Simulation summary

According to DFT-PBEsol, tetragonal Lu$_{2}$SnO (space group No. 129) has a N(E) within ~0.2 eV of E$_{F}$ of 0.168 states/eV per atom.
At the vdW-DF2 level, Ta2MnIn (space group P4/mmm) (remark: doubtful: differences from other cells or methods may come from unequal k-meshes, smearings or other settings) shows a G$_{Hill}$ of 53.86 GPa, a Hill-averaged Young's modulus of 142.1 GPa and a single-crystal elastic constant C44 of 34.70 GPa.
At the hybrid DFT (HSE06) level, monoclinic Co$_{2}$Ag$_{2}$Ir$_{3}$ (space group No. 8) ((001)-plane biaxial strain: -0.8%) (remark: doubtful: it relaxed to a cell whose proportions differ from the given one's by over 8%) shows a calculated bandgap energy of 0.00 eV.
According to PBEsol+DMFT, rhombohedral V$_{2}$CAs$_{2}$ (space group No. 166) ((0001)-plane biaxial strain: +1.5%) has a max. long-lived d moment (PM state) of 0.122 μ_B, a largest unscreened (instantaneous) d-shell local moment of 1.778 μ_B and a m*/m$_{band}$ of 1.159.
At the DFT (r2SCAN) level, trigonal Hf$_{2}$Zr$_{3}$N$_{4}$ (space group No. 164) (at a pressure of 3 GPa) shows a cell parameter a of 3.207 angstrom, a lattice constant c of 13.16 angstrom, a theoretical density of 9.732 g cm⁻³, an average nearest-neighbor distance ⟨d$_{NN}$⟩ of 2.258 angstrom, a shortest Hf–neighbor distance in the first coordination shell of 2.221 angstrom and a maximum first-shell bond length around hafnium of 2.243 angstrom.
According to GLLB-SC, zircon-type ZrSiO$_{4}$ has a calculated bandgap energy of 8.16 eV. Measurements on ZrSiO4 (I41/amd) find a band gap of 7.1 eV (estimate from synchrotron-excited luminescence spectra).
At the DFT (r2SCAN) level, tetragonal USn$_{3}$ (space group No. 123) shows a net spin moment of 0.00 μB/atom.
At the CHGNet 0.3.0+D3(BJ) (machine-learned potential) level, C2H5N7O4 (space group P21/c) (at 1.5 GPa) (remark: doubtful: it relaxed to a cell whose proportions differ from the given one's by over 8%; without LO-TO splitting) shows a highest optical phonon frequency at Γ of 3255 cm^-1.
At the r2SCAN+D3(BJ) level, trigonal SrAl$_{2}$SnO$_{6}$ (space group No. 164) shows a single-crystal elastic constant C33 of 312.0 GPa, a single-crystal elastic constant C44 of 101.8 GPa and a Poisson's ratio from the Hill-averaged bulk and shear moduli of 0.337.
At the MS-B86bl level, tetragonal MgCuSTe (space group No. 123) (at a pressure of 3 GPa) shows a volume of 19.2 Å³/atom.
At the hybrid DFT (HSE06) level, monoclinic ordered ZnSe$_{0.25}$Te$_{0.5}$S$_{0.25}$ (space group No. 8) shows a calculated lowest direct band-gap energy E$_{dir}$ of 1.834 eV and a hole conductivity effective mass (directional harmonic mean) of 0.356 mₑ.
According to DFT-PBEsol, trigonal TaWAl$_{10}$ (space group No. 149) has a B$_{0}$ of 124 GPa.
At the HSE06+BSE level, Ba2CdF6 (space group I4/mmm) (on the lattice of Ba2CoF6) shows a binding energy E$_{bind}$ of the lowest momentum-direct exciton of 1.105 eV, a first bright exciton energy E$_{X}$ of 6.494 eV and a n(589 nm) with excitonic effects of 1.639.
At the SevenNet-l3i5 (machine-learned potential) level, GdCoPb5 (space group P4/mmm) (+1% biaxial strain in the (001) plane) shows a volume of 27.1 Å³/atom.
At the EAM (force field) level, rhombohedral Ti$_{2}$Al$_{5}$ (space group No. 166) shows a single-crystal elastic constant C44 of 18.72 GPa, a Poisson's ratio from the Hill-averaged bulk and shear moduli of 0.359, a speed of sound (longitudinal, polycrystalline) of 5.585 km/s, a polycrystalline transverse sound velocity of 2.621 km/s and a θ$_{D}$^el of 340.7 K.
At the MACE-MPA-0 (machine-learned potential) level, hexagonal Mn$_{2}$Sn (space group No. 189) shows a volume of 16.5 Å³/atom. Experimentally, Mn2Sn (P63/mmc) has a volume of 15.48 Å³/atom (diffraction).
At the DFT-PBEsol level, Ta3W2Mo3 (space group Immm) (+1.6% uniaxial strain along [010]) shows a N(E) within ~0.2 eV of E$_{F}$ of 0.462 states/eV per atom, an E$_{strain}$ of 3.662 meV atom⁻¹ and a stress along the uniaxial loading direction (positive for tension) of 4.647 GPa.
At the PET-OMAD-S (machine-learned potential) level, tetragonal Pd$_{5}$CuCd$_{4}$ (space group No. 123) (+4.5% uniaxial strain parallel to [110]) shows a volume of 16.0 Å³/atom.
According to SevenNet-l3i5 (machine-learned potential), Co3Cu7 (space group Cm) has a frequency of the lowest Γ-point optical mode (negative values denote imaginary frequencies) of 92.78 cm^-1.
According to DFT (r2SCAN), orthorhombic ordered MnSe$_{0.5}$Te$_{0.5}$ (space group No. 59) (+3% biaxial strain parallel to (001), zero out-of-plane strain) (remark: not the ground state) has an average nearest-neighbor distance ⟨d$_{NN}$⟩ of 2.814 angstrom, a shortest Mn–neighbor distance in the first coordination shell of 2.759 angstrom and a maximum first-shell bond length around manganese of 3.009 angstrom.
According to DFT (r2SCAN), monoclinic Ga$_{3}$Te$_{2}$Se$_{2}$ (space group No. 12) has an E$_{form}$ of -0.34 eV atom⁻¹.
According to PBEsol+SOC, orthorhombic UPt (space group No. 63) ((001)-plane biaxial strain: +2.4%) (remark: doubtful: a label or description may not fit the structure that was computed) has a highest spin moment of any atom of 0.651 μ_B.
According to DFT (LDA), Rb2K2ZnP2 (space group R-3m) has a volume of 33.2 Å³/atom.
At the DFT-PBEsol level, monoclinic In$_{2}$O$_{3}$ (space group No. 12) shows a volume of 12.3 Å³/atom. Measurements on In2O3 (R-3c) find a volume of 12.61 Å³/atom (diffraction).